Computed values

According to PBE, Ag2Se (Fm-3m) (-1.2% biaxial strain in the (001) plane) (remark: without LO-TO splitting) has a top zone-centre optical mode of 72 cm⁻¹.

At the PBEsol level, AgCuCl2 (R-3m, No. 166) shows a cell volume per atom of 18 Å3/atom.

At the CHGNet 0.3.0+D3(BJ) (machine-learned potential) level, Al4SbAs3 (P-43m, No. 215) (uniaxially strained by +3% along [001], zero transverse strain) shows an energy relative to the unstrained structure of 3.553 meV atom⁻¹ and a σ_uniaxial (tensile > 0) of 1.544 GPa.

At the PBEsol level, SrMnTiSe4 (Imma) (+1.5% biaxial strain in the (001) plane) shows a longest Ti bond length in the first coordination shell of 2.658 angstrom and a strain perpendicular to the (001) plane of -1.492 %.

At the PET-OMat-S (machine-learned potential) level, W2Ru (P-3m1) (remark: without LO-TO splitting) shows a top zone-centre optical mode of 180 cm⁻¹.

According to LDA, ScAl5N6 (R3, No. 146) (+2% (11-20) biaxial strain) has a cell volume per atom of 11 Å3/atom.

At the PET-MAD-S 1.6 (machine-learned potential) level, TiTaSi2 (Pm, No. 6) shows a lowest optical phonon frequency at Γ (imaginary shown as negative) of -95.44 cm⁻¹.

As measured, ZrTiCN (alloy, Fm-3m) has a Young's modulus of 430 GPa (sound velocity). According to r2SCAN, ZrTiCN (P4/mmm) has a D(E) averaged from about 0.2 eV below to about 0.2 eV above EF of 0.290 states/eV per atom, a Fermi velocity averaged over the Fermi surface of 6.840 10⁵ m/s, an arithmetic mean of the Voigt and Reuss shear moduli of 188.2 GPa, a Hill Young's modulus EH of 454.9 GPa, an elastic modulus C11 of 527.4 GPa and an elastic modulus C12 of 166.0 GPa.

At the r2SCAN level, TiHfSe4 (Imma, No. 74) shows a cell volume per atom of 24 Å3/atom.

According to PBEsol, a 2D sheet of arsenic triselenide has a theoretical lowest direct band-gap energy E_dir of 0.837 eV.

At the HSE06@PBE level, In2GaAlN4 (P3m1, No. 156) (+1% (0001) biaxial strain) shows a theoretical electronic band gap of 1.5 eV.

According to PBEsol, La2LuScO6 (Pm) has an average of the 7 shortest interatomic distances from the Sc site of 2.394 angstrom.

At the PBE level, HfSiC2 (P63mc, No. 186) ((0001) in-plane biaxial strain of +1.5%, no out-of-plane cell relaxation) shows a mean distance to the closest neighbouring atom of 1.992 angstrom, a shortest C–neighbor distance in the first coordination shell of 1.909 angstrom and a longest C bond length in the first coordination shell of 2.227 angstrom.

According to PET-MAD-S 1.6 (machine-learned potential), zinc blende ZnO (-1% (111) biaxial strain) has a lowest optical phonon frequency at Γ (imaginary shown as negative) of 397.5 cm⁻¹.

According to r2SCAN, Mg3Bi (Pm-3m, No. 221) (lattice parameters set to Mg3Sb values) has a D(E) averaged from about 0.2 eV below to about 0.2 eV above EF of 0.356 states/eV per atom.

According to CHGNet 0.3.0 (machine-learned potential), LuPb2NbO6 (P4/mmm) has a cell volume per atom of 15 Å3/atom.

In experiments on Pt (Fm-3m), the volume is 15.08 Å³/atom (diffraction). At the PBE level, hcp platinum shows a cell volume per atom of 16 Å3/atom.

At the PBE level, KTlSnF6 (P3m1, No. 156) (remark: without LO-TO splitting) shows a top zone-centre optical mode of 522 cm⁻¹.

At the LDA level, boron nitride (Fmm2, No. 42) shows a relative energy E_rel (reference: P63/mmc structure) of 0.15 meV atom⁻¹.

According to PBEsol, Al4PAsSb2 (R3m, No. 160) has an orientationally averaged effective hole mass (harmonic average) of 0.236 m0.

At the GLLB-SC level, Sn3GeO4 (Cm) (at 8 GPa) shows an effective mass of electrons of 0.27 m0.

At the PBE+D3(BJ) level, 1T-platinum diselenide (P-3m1, No. 164) (+1% (0001) biaxial strain) (remark: without LO-TO splitting) shows a top zone-centre optical mode of 214 cm⁻¹.

At the MACE-MPA-0 (machine-learned potential) level, Ti2PdCoSi4 (Pm, No. 6) shows an arithmetic mean of the Voigt and Reuss shear moduli of 47.35 GPa, a Hill Young's modulus EH of 126.6 GPa, a Hill-averaged Poisson ratio of 0.337, a longitudinal sound velocity vl (polycrystalline) of 6.019 km/s, an isotropic aggregate VS of 2.985 km/s and an elastic Debye temperature θD of 408.2 K.

At the PBEsol level, In3AuSn (Cm, No. 8) (-1.2% (001) biaxial strain) (remark: doubtful) shows an energy relative to the unstrained structure of 1.537 meV atom⁻¹.